First-principles data

GeSb2Te4, sheet by DFT (PBEsol) → calculated widest gap in the density of states around EF 0.324 eV, calculated energy separation between the highest filled and lowest empty states 0.324 eV
Cs3TeF [Pm-3m], As substituting for Te, 1 in 7 by RPBE → calculated widest gap in the density of states around EF 1.416 eV, calculated energy separation between the highest filled and lowest empty states 0.195 eV
cubic GaN, neutral gallium monovacancy, cell size N_atoms = 32 by HSE06@PBE → calculated widest gap in the density of states around EF 1.646 eV, calculated energy separation between the highest filled and lowest empty states 0.954 eV, total spin magnetic moment of the cell 3 Bohr magnetons, max. atomic spin moment ms 0.224 Bohr magnetons [measured: undoped GaN (zincblende, F-43m): band gap 3.3 eV (0 K)]
Mg2Cd2SeTe3 [C2] by HSE06@PBE → calculated widest gap in the density of states around EF 2.141 eV, calculated energy separation between the highest filled and lowest empty states 2.141 eV
WMoS3Te [P3m1], Cl substituting for S (site 1 of 3), 8.33% Cl by PBE+D3(BJ) → calculated widest gap in the density of states around EF 0.286 eV, calculated energy separation between the highest filled and lowest empty states 0.000 eV
ScCu3In2O6 [C2/m], neutral hydrogen interstitial defect, cell size N_atoms = 36 by DFT (PBE) → calculated widest gap in the density of states around EF 0.708 eV, calculated energy separation between the highest filled and lowest empty states 0.000 eV
K2PtF6 [P-3] by PBE0@PBE → calculated widest gap in the density of states around EF 5.604 eV, calculated energy separation between the highest filled and lowest empty states 5.604 eV
LiGaMo2O8 [P-1], neutral oxygen monovacancy (site 4 of 8), cell size N_atoms = 24 by r2SCAN+rVV10 → calculated widest gap in the density of states around EF 1.940 eV, calculated energy separation between the highest filled and lowest empty states 1.940 eV
α-BiB3O6 [C2], neutral O vacancy (site 3 of 3), 30-atom cell by HSE06@PBE → calculated widest gap in the density of states around EF 4.019 eV, calculated energy separation between the highest filled and lowest empty states 4.019 eV [measured: undoped BiB3O6 (C2): band gap 4.55 eV (single crystal)]
Ga2PAs [Pmn2_1], silicon at the phosphorus position, sublattice concentration 1/8 by r2SCAN+D3(BJ) → calculated widest gap in the density of states around EF 1.434 eV, calculated energy separation between the highest filled and lowest empty states 0.000 eV [measured: undoped Ga2PAs (alloy, F-43m): band gap 2.0 eV (300 K)]
MgZn3S3Te [P3m1], P substituting for Te, 1 in 4 by PBE0 (remark: doubtful) → calculated widest gap in the density of states around EF 1.445 eV, total spin magnetic moment of the cell 0.000 Bohr magnetons, max. atomic spin moment ms 0.000 Bohr magnetons
Ge5Si3 [P3m1] by HSE06@PBE → calculated widest gap in the density of states around EF 0.898 eV, calculated energy separation between the highest filled and lowest empty states 0.898 eV
zinc blende SiGe [F-43m], neutral silicon antisite on the germanium site, cell size N_atoms = 54 by B3LYP → calculated widest gap in the density of states around EF 1.850 eV, calculated energy separation between the highest filled and lowest empty states 1.850 eV [measured: Si0.5Ge0.5 (alloy, amorphous): optical gap 1.43 eV (film, hydrogenated a-Si,Ge:H, about 50 at.% Ge, magnetron sputtered, Tauc plot)]
MgSnN2 [R3m] by HSEsol → calculated widest gap in the density of states around EF 0.661 eV, calculated energy separation between the highest filled and lowest empty states 0.661 eV [measured: MgSnN2 (alloy, Fm-3m): band gap 2.3 eV]
zinc blende GaP, neutral phosphorus monovacancy, cell size N_atoms = 32 by r2SCAN+D3(BJ)-ATM → calculated widest gap in the density of states around EF 1.173 eV, calculated energy separation between the highest filled and lowest empty states 0.000 eV [measured: undoped GaP (F-43m): band gap 2.35 eV (an indirect gap, at 1.3 K)]
GeSi5N8 [Pm] by HSE06@PBE → calculated widest gap in the density of states around EF 5.613 eV, calculated energy separation between the highest filled and lowest empty states 5.613 eV
MgCr2O4 [I4_1/amd], silver at the magnesium position, sublattice concentration 1/4 by PBEsol+U → calculated widest gap in the density of states around EF 2.184 eV, calculated energy separation between the highest filled and lowest empty states 0.000 eV [measured: MgCr2O4 (Fd-3m): band gap 3.47 eV (nanostructure, UV-vis absorbance)]
Ga2S2Te [I41md], neutral Te vacancy, 30-atom cell by DFT (PBE) → calculated widest gap in the density of states around EF 1.789 eV, calculated energy separation between the highest filled and lowest empty states 1.789 eV
θ-Al2O3 [C2/m], neutral aluminum monovacancy (6-fold site), cell size N_atoms = 30 by DFT (PBEsol) → calculated widest gap in the density of states around EF 4.669 eV, calculated energy separation between the highest filled and lowest empty states 0.000 eV [measured: undoped Al2O3 (θ, C2/m): band gap 7.4 eV]
Bi3Sb3Se4Te5, neutral selenium antisite on the tellurium site (site 5 of 5) in a sheet, cell size N_atoms = 30 by HSE06@PBE → calculated widest gap in the density of states around EF 1.166 eV, calculated energy separation between the highest filled and lowest empty states 1.166 eV
AlAsS2Se2 [P-4], antimony at the arsenic position, sublattice concentration 1/4 by HSE06@PBE → calculated widest gap in the density of states around EF 2.000 eV, calculated energy separation between the highest filled and lowest empty states 2.000 eV
SnSeS [Imma] by HSE06@PBE → calculated widest gap in the density of states around EF 1.116 eV, calculated energy separation between the highest filled and lowest empty states 1.116 eV [measured: SnSeS (alloy, P-3m1): band gap 1.59 eV (nanostructure, diffuse reflectance)]
InPS4 [I-4], neutral sulfur monovacancy, cell size N_atoms = 30 by PBEsol+D3 → calculated widest gap in the density of states around EF 2.021 eV, calculated energy separation between the highest filled and lowest empty states 2.021 eV [measured: undoped InPS4 (I-4): band gap 3.44 eV]
B6P5As [Cm], silicon at the phosphorus position (site 4 of 5), sublattice concentration 1/15 by PBEsol+D3(BJ) → calculated widest gap in the density of states around EF 0.981 eV, calculated energy separation between the highest filled and lowest empty states 0.000 eV
BP [I-4m2], arsenic at the phosphorus position, +1.6% (001) epitaxial strain, dopant fraction 1/16 by HSE03 → calculated widest gap in the density of states around EF 1.544 eV, calculated energy separation between the highest filled and lowest empty states 1.544 eV [measured: undoped BP (adamantine, F-43m): band gap 2.0 eV (300 K)]
4H-ZnS [P63mc], Al substituting for Zn (site 1 of 2), 1 in 16 by DFT (PBE) → calculated widest gap in the density of states around EF 1.939 eV, calculated energy separation between the highest filled and lowest empty states 0.000 eV [measured: undoped ZnS (4H, P63mc): band gap 3.85 eV]
Hf2ZrTiO8 [C222], sulfur at the oxygen position (next to 1 Hf, 1 Ti and 1 Zr), sublattice concentration 1/32 by DFT (r2SCAN) → calculated widest gap in the density of states around EF 2.705 eV, calculated energy separation between the highest filled and lowest empty states 2.705 eV
delafossite AgInO2 [R-3m], Mg substituting for Ag, 1 in 7 by PBE+D3(BJ) → calculated widest gap in the density of states around EF 0.311 eV, calculated energy separation between the highest filled and lowest empty states 0.000 eV [measured: undoped AgInO2 (3-layer polytype, R-3m): band gap 2.05 eV (powder, diffuse reflectance)]
HfCl4 [P-1], selenium at the chlorine position (2-fold site), sublattice concentration 1/24 by PBE+D3(BJ) → calculated widest gap in the density of states around EF 2.361 eV, calculated energy separation between the highest filled and lowest empty states 0.833 eV
Pb2TiSnO6 [I4mm] by DFT (PBE) → calculated widest gap in the density of states around EF 2.195 eV, calculated energy separation between the highest filled and lowest empty states 2.195 eV
trigonal Se [P3_221], +1.6% biaxial strain in the (0001) plane by HSEsol → calculated widest gap in the density of states around EF 1.248 eV, calculated energy separation between the highest filled and lowest empty states 1.248 eV [measured: unstrained Se (P3121): band gap 1.79 eV]
Y3Al2InN6 [P31m], neutral N interstitial, 36-atom cell by DFT (PBEsol) → calculated widest gap in the density of states around EF 0.563 eV, calculated energy separation between the highest filled and lowest empty states 0.280 eV